vdW-DF3-opt2 gives palladium(II) selenide (R3̄m, no. 166) a density of states within about 0.2 eV of the Fermi energy of 0.575 states/eV per atom and an average electron speed at the Fermi level of 6.427 10⁵ m/s.
HSE12 gives Ba₂SrY₃Ag₃In₃ (Imm2, no. 44) a density of states within about 0.4 eV of the Fermi energy of 0.526 states/eV per atom.
rVV10 gives tungsten carbide (P4/nmm, no. 129) a density of states within about 0.2 eV of the Fermi energy of 0.501 states/eV per atom and an average electron speed at the Fermi level of 6.772 10⁵ m/s.
PBEsol predicts that MnCo₄Ga₃ (Pmmm, no. 47) (+2.4% isotropic strain within the (100) plane) has a unit cell dimension a of 2.797 Å, a b-axis length of 4.097 Å, a lattice parameter c of 8.194 Å, a density ρ of 8.842 g/cm3, a mean nearest-neighbor separation of 2.461 Å and a min. Mn–1NN distance of 2.471 Å.
HISS gives Sn3Ga (Pm-3m) (remark: doubtful) an average electron speed at the Fermi level of 9.673 10⁵ m/s.
PBEsol gives Pt₃Ni₃Zn₂ (Pmmm, no. 47) a cell volume per atom of 12.8 Å³/atom.
PET-OMAD-S (machine-learned potential) predicts that NaSbSeTe (R3m) has a ΔEf of -0.52 eV/atom.
PBEsol predicts that Au₂HgGeS₃Se (Cm, no. 8) (remark: doubtful) has a b-axis length of 7.910 Å, a lattice parameter c of 6.862 Å and an average distance from the Au site to its 4 nearest neighbors of 2.577 Å.
WC predicts that V₁₁Co (Immm, no. 71) (remark: doubtful: the average over energy may be far from the value at the Fermi level itself, and can even change the other way) has a density of states within about 0.4 eV of the Fermi energy of 1.298 states/eV per atom.
HSE06 predicts that 3C-aluminum nitride (under 12 GPa) has a cell volume per atom of 9.9 Å³/atom. Experimentally, AlN (P63mc) at ambient pressure has a volume of 10.43 Å³/atom (diffraction).
SG4 predicts that Cu6PbWSe8 (F-43m) has a cell volume per atom of 22.4 Å³/atom.
r²SCAN gives In2YAl2N5 (I-4m2) a density ρ of 5.324 g/cm3, a mean nearest-neighbor separation of 2.033 Å, a unit cell dimension a of 3.389 Å, a lattice parameter c of 24.04 Å and an average distance from the Y site to its 4 nearest neighbors of 2.225 Å.